MACE-MPA-0 (machine-learned potential) run on orthorhombic MgAl2Se4 in Ama2 finished: shear modulus (VRH average) = 19.60 GPa, modulus of elasticity (Hill average) = 49.67 GPa, highest phonon frequency at q = 0 for the cell used in the calculation = 386.6 cm^-1, E − E(I-4 ordering) = 39.55 meV atom⁻¹, Poisson's ratio (Hill) = 0.267, aggregate compressional wave velocity VP = 4.157 km s⁻¹
PET-OMAD-S (machine-learned potential) run on In4Se3 in R-3m finished: shear modulus (VRH average) = 17.16 GPa, modulus of elasticity (Hill average) = 46.16 GPa, stiffness matrix element C11 = 70.70 GPa, stiffness matrix element C12 = 34.64 GPa, stiffness matrix element C13 = 42.40 GPa, stiffness matrix element C33 = 65.80 GPa [measured: In4Se3 (Pnnm): Young's modulus = 47 GPa (ultrasonic pulse-echo)]
PET-OMat-S (machine-learned potential) run on BaCaMn4As4 in Pm (remark: not the ground state) finished: shear modulus (VRH average) = 27.01 GPa, modulus of elasticity (Hill average) = 67.15 GPa, Poisson's ratio (Hill) = 0.243, aggregate compressional wave velocity VP = 3.735 km s⁻¹, shear sound speed (polycrystalline) = 2.176 km s⁻¹, elastic-constant Debye temperature TD = 263.5 K
r2SCAN meta-GGA run on tetragonal TiFe2Sn in P4/mmm finished: shear modulus (VRH average) = 126.2 GPa, modulus of elasticity (Hill average) = 312.2 GPa, stiffness matrix element C11 = 354.6 GPa, stiffness matrix element C12 = 117.2 GPa, stiffness matrix element C13 = 122.4 GPa, stiffness matrix element C33 = 351.6 GPa
r2SCAN meta-GGA run on rhombohedral AsGaCl6 in R-3 finished: shear modulus (VRH average) = 25.36 GPa, modulus of elasticity (Hill average) = 61.58 GPa, stiffness matrix element C11 = 61.71 GPa, stiffness matrix element C12 = 10.92 GPa, stiffness matrix element C13 = 26.52 GPa
EAM (force field) run on TiTa3 in Fm-3m finished: shear modulus (VRH average) = 59.41 GPa, modulus of elasticity (Hill average) = 158.7 GPa, stiffness matrix element C11 = 208.1 GPa, stiffness matrix element C12 = 137.3 GPa, stiffness matrix element C44 = 84.01 GPa, Poisson's ratio (Hill) = 0.336
GGA-PBEsol run on tetragonal LaPdAs in I4_1md finished: shear modulus (VRH average) = 36.66 GPa, modulus of elasticity (Hill average) = 98.53 GPa, stiffness matrix element C11 = 148.4 GPa, stiffness matrix element C12 = 77.78 GPa, stiffness matrix element C13 = 77.52 GPa, stiffness matrix element C33 = 189.9 GPa
PET-OMat-S (machine-learned potential) run on tetragonal HfZr4Zn5 in P4/mmm finished: shear modulus (VRH average) = 39.00 GPa, modulus of elasticity (Hill average) = 104.2 GPa, stiffness matrix element C11 = 128.8 GPa, stiffness matrix element C12 = 95.05 GPa, stiffness matrix element C13 = 95.11 GPa, stiffness matrix element C33 = 129.2 GPa